1. In3P2As [Imm2]: r2SCAN a-axis length 4.225 angstrom, cell length b 12.67 angstrom, cell length c 5.969 angstrom, crystallographic density Dx 5.002 g cm⁻³, average distance from each atom to its closest neighbor 2.570 angstrom, closest atom–atom distance 2.559 angstrom
2. Al12W [Im-3], germanium-for-aluminum substitution, 1 out of 24: r2SCAN a-axis length 7.535 angstrom, average bond length at the dopant site (11 nearest neighbors) 2.826 angstrom, volumetric strain based on volume per atom 0.116 %
3. Li8HfO6 [R-3], N substituting for O, 16.7% N: PBEsol a-axis length 5.497 angstrom, cell length c 15.48 angstrom, average bond length at the dopant site (7 nearest neighbors) 2.108 angstrom, volumetric strain based on volume per atom 2.896 %
4. In2Au [Fm-3m]: PBE a-axis length 6.685 angstrom, crystallographic density Dx 9.485 g cm⁻³, average distance from each atom to its closest neighbor 2.895 angstrom, closest atom–atom distance 2.895 angstrom [experiment: a = 6.515 Å (fluorite type), density = 10.3 g/cm³]
5. TiSeTe, antimony-for-tellurium substitution in a sheet, 1 out of 12: PBE a-axis length 3.637 angstrom, distance between the outermost atomic planes 3.404 angstrom, average bond length at the dopant site (3 nearest neighbors) 2.906 angstrom, relative change in area per atom -1.065 %
6. Mo [Im-3m]: PBE a-axis length 3.162 angstrom [experiment: a = 3.147 Å (bcc, powder, 298 K, filings annealed 1000 C for 3 h)]
7. NiPdCo2Ge4 [Pm], copper-for-cobalt substitution (6-fold site), 25% Cu-doped: PBEsol a-axis length 5.503 angstrom, cell length b 3.354 angstrom, cell length c 5.960 angstrom, average bond length at the dopant site (6 nearest neighbors) 2.443 angstrom, volumetric strain based on volume per atom 1.327 %
8. NbHfSeSTe2, bismuth-for-selenium substitution in a sheet, 1 out of 6: PBEsol a-axis length 7.191 angstrom, cell length b 12.29 angstrom, distance between the outermost atomic planes 3.958 angstrom, average bond length at the dopant site (3 nearest neighbors) 3.128 angstrom, relative change in area per atom -1.414 %
9. Ge3N4 [P31c]: LDA a-axis length 8.172 angstrom, cell length c 5.908 angstrom [experiment: a = 8.196, c = 5.93 Å (α)]
10. YAuSe2 [P3m1]: PBE a-axis length 4.556 angstrom, cell length c 6.200 angstrom, crystallographic density Dx 6.611 g cm⁻³, average distance from each atom to its closest neighbor 2.708 angstrom, mean nearest-neighbour (NN) distance of selenium for a coordination number of 4 2.755 angstrom
11. Sc2PCl3 [P4/mmm]: PBEsol a-axis length 5.161 angstrom, cell length c 4.944 angstrom
12. NbVC2 [P4/mmm]: PBE a-axis length 3.078 angstrom, cell length c 4.334 angstrom, crystallographic density Dx 6.788 g cm⁻³, average distance from each atom to its closest neighbor 2.167 angstrom, closest atom–atom distance 2.167 angstrom
13. InAl5Sb6 [P31m]: LDA a-axis length 7.546 angstrom, cell length c 7.178 angstrom, crystallographic density Dx 4.599 g cm⁻³, average distance from each atom to its closest neighbor 2.661 angstrom, closest atom–atom distance 2.637 angstrom
14. TaN [P-3m1], fluorine-for-nitrogen substitution, 1-in-18 doping, with -1.5% equibiaxial strain parallel to (0001): PBEsol a-axis length 2.849 angstrom, cell length c 5.954 angstrom, average bond length at the dopant site (6 nearest neighbors) 2.312 angstrom, volumetric strain based on volume per atom 0.944 %
15. AlZr2C MAX phase: PBEsol a-axis length 3.291 angstrom, cell length c 14.53 angstrom [experiment: a = 3.32, c = 14.56 Å]
16. HfPdSi [Pnma], Sc substituting for Hf, 12.5% Sc: PBEsol a-axis length 6.523 angstrom, cell length b 3.849 angstrom, cell length c 7.535 angstrom, average bond length at the dopant site (15 nearest neighbors) 3.025 angstrom, volumetric strain based on volume per atom 0.205 %
17. Pd2ThSi2 [I4/mmm], lithium-for-palladium substitution, 1 out of 10: r2SCAN a-axis length 4.199 angstrom, cell length c 10.10 angstrom, average bond length at the dopant site (4 nearest neighbors) 2.518 angstrom, volumetric strain based on volume per atom -0.139 %
18. Ge3Si7 [R3m]: PBE a-axis length 3.929 angstrom, cell length c 48.11 angstrom
19. Zn4Mg2S3Te3 [Cm]: r2SCAN a-axis length 7.176 angstrom, cell length b 12.43 angstrom, cell length c 6.781 angstrom, crystallographic density Dx 4.331 g cm⁻³, average distance from each atom to its closest neighbor 2.448 angstrom, lattice parameter β (conventional cell) 90.15 degrees
20. Sn3Ge3N8 [Pm], C substituting for N (site 1 of 8), 12.5% C: PBEsol a-axis length 8.423 angstrom, cell length b 3.206 angstrom, cell length c 8.598 angstrom, average bond length at the dopant site (3 nearest neighbors) 2.044 angstrom, volumetric strain based on volume per atom 2.534 %
21. Cd4RbAs3 [R-3m], cesium-for-rubidium substitution, 1 out of 4: PBEsol a-axis length 4.475 angstrom, cell length c 37.01 angstrom, average bond length at the dopant site (12 nearest neighbors) 3.753 angstrom, volumetric strain based on volume per atom 0.941 %
22. SnCu3 [P63/mmc]: r2SCAN a-axis length 5.512 angstrom, cell length c 4.280 angstrom
23. In4GaAlP6 [P1], Mg substituting for In (site 1 of 4), 1 in 16: PBEsol a-axis length 4.038 angstrom, cell length b 8.078 angstrom, cell length c 9.104 angstrom, average bond length at the dopant site (4 nearest neighbors) 2.500 angstrom, volumetric strain based on volume per atom -0.252 %
24. MgIn2Se4 [R-3m]: rev-vdW-DF2 a-axis length 4.098 angstrom, cell length c 39.86 angstrom, crystallographic density Dx 4.898 g cm⁻³, average distance from each atom to its closest neighbor 2.597 angstrom, mean interlayer distance 13.29 angstrom [experiment: a = 4.03, c = 39.7 Å]
25. rock-salt NaF, cadmium-for-sodium substitution, 1 out of 16: PBE a-axis length 4.750 angstrom, average bond length at the dopant site (6 nearest neighbors) 2.491 angstrom, volumetric strain based on volume per atom 3.584 %
26. Ga2In4Se5S [Cm]: PBE+D3(BJ) a-axis length 20.35 angstrom, cell length b 3.908 angstrom, cell length c 8.434 angstrom, crystallographic density Dx 5.265 g cm⁻³, average distance from each atom to its closest neighbor 2.529 angstrom, lattice parameter β (conventional cell) 105.3 degrees
27. LiBi [P4/mmm]: r2SCAN (remark: doubtful: the k-mesh, or the interpolation on it, may be too coarse) a-axis length 3.355 angstrom, cell length c 4.192 angstrom [experiment: a = 3.368, c = 4.256 Å (tetragonal)]
28. Al2Cu3 [C2/m]: PBE a-axis length 8.274 angstrom, cell length b 3.678 angstrom, cell length c 5.921 angstrom, crystallographic density Dx 6.213 g cm⁻³, average distance from each atom to its closest neighbor 2.574 angstrom, lattice parameter β (conventional cell) 133.5 degrees [experiment: Al2Cu3 (δ): density = 6.25 g/cm³]
29. Mo2WTaP4 [Pmm2]: r2SCAN a-axis length 3.212 angstrom, cell length b 3.254 angstrom, cell length c 11.32 angstrom
30. ZrSn3S8 [R-3m], P substituting for S (next to 3 Sn), 1 in 16: r2SCAN a-axis length 7.458 angstrom, cell length c 18.03 angstrom, average bond length at the dopant site (3 nearest neighbors) 2.568 angstrom, volumetric strain based on volume per atom 1.300 %
31. In5P2AsSb2 [P1]: r2SCAN a-axis length 4.386 angstrom, cell length b 6.203 angstrom, cell length c 11.59 angstrom
32. VNbO5 [P1]: PBE a-axis length 3.726 angstrom, cell length b 4.099 angstrom, cell length c 6.463 angstrom